DFT results

DFT-PBE predicts that Ga3ScO6 [R32] (remark: doubtful) has a hole mass (harmonic mean over directions) of 2.916 m_e.
WC predicts that Cu6GaSn [Pmm2] (-1.6% biaxial strain in the (001) plane) (remark: doubtful: the k-mesh, or the interpolation on it, may be too coarse) has a density of states within about 0.2 eV of the Fermi level of 0.275 states/eV per atom.
MACE-MPA-0 (machine-learned potential) gives CoNi3GeSi3 [Pm] (at 6 GPa) a volume of 11.9 Å³ per atom.
GW (G₀W₀@PBE) predicts that MgYGaSnN4 [Pm] has a calculated band gap of 1.55 eV.
DFT-PBE gives Co3Sn2S2 [R-3m] (no spin) an energy relative to the ferromagnetic start of 17.19 meV per Co atom.
PBE+D3(BJ) gives GaS [R-3m] (-2.4% biaxial strain in the (0001) plane) a lattice constant a of 3.530 Å, a lattice constant c of 23.38 Å, a density of 4.020 g/cm³, a mean distance to the nearest neighbour of 2.335 Å, a shortest distance from Ga to its first shell of neighbours of 2.335 Å and a longest distance from Ga to its first shell of neighbours of 2.451 Å. Experiment gives unstrained GaS (3-layer polytype, R-3m) a = 3.605, c = 23.45 Å (powder X-ray diffraction). Experiment gives unstrained GaS (hexagonal, P63/mmc) a density of 3.75 g/cm³.
DFT-PBE gives wurtzite AlN [P63mc] (-2.25% uniaxial strain along [11-20]) a mean transverse strain of 0.528 %.
DFT-PBEsol gives ThCr2Si2-type LaCo2P2 a formation energy of -1.07 eV per atom.
LAK gives Ti3GeO8 [P2] a formation energy of -3.00 eV per atom.
DFT-PBEsol gives cubic double perovskite Cs2AgInBr6 a shear modulus (Hill average) of 10.95 GPa, a Young's modulus (Hill average) of 29.15 GPa, an elastic constant C11 of 46.07 GPa, an elastic constant C12 of 20.16 GPa, an elastic constant C44 of 9.78 GPa and a Poisson's ratio (Hill average) of 0.331.
DFT (r2SCAN) predicts that Cs2PdCl6 [Fm-3m] has a calculated band gap of 1.62 eV.
DFT (r2SCAN) gives Ba3ZrPb2O9 [P4/mmm] a formation energy of -2.47 eV per atom.
SevenNet-l3i5 (machine-learned potential) gives NiAs-type NiTe (-1.5% biaxial strain in the (0001) plane) (remark: without LO-TO splitting) a highest zone-center phonon of 211 cm⁻¹.
DFT (r2SCAN) gives HgMnSSe [R3m] (remark: doubtful: it includes the strain energy of another functional's geometry) a formation energy of -0.49 eV per atom.
DFT-PBEsol predicts that InScBN3 [Cm] has a calculated band gap of 1.66 eV.
DFT-PBEsol gives CoNiSi4 [R-3m] (-2.4% biaxial strain in the (0001) plane, other dimensions held) a mean distance to the nearest neighbour of 2.249 Å, a shortest distance from Co to its first shell of neighbours of 2.230 Å and a longest distance from Co to its first shell of neighbours of 2.289 Å.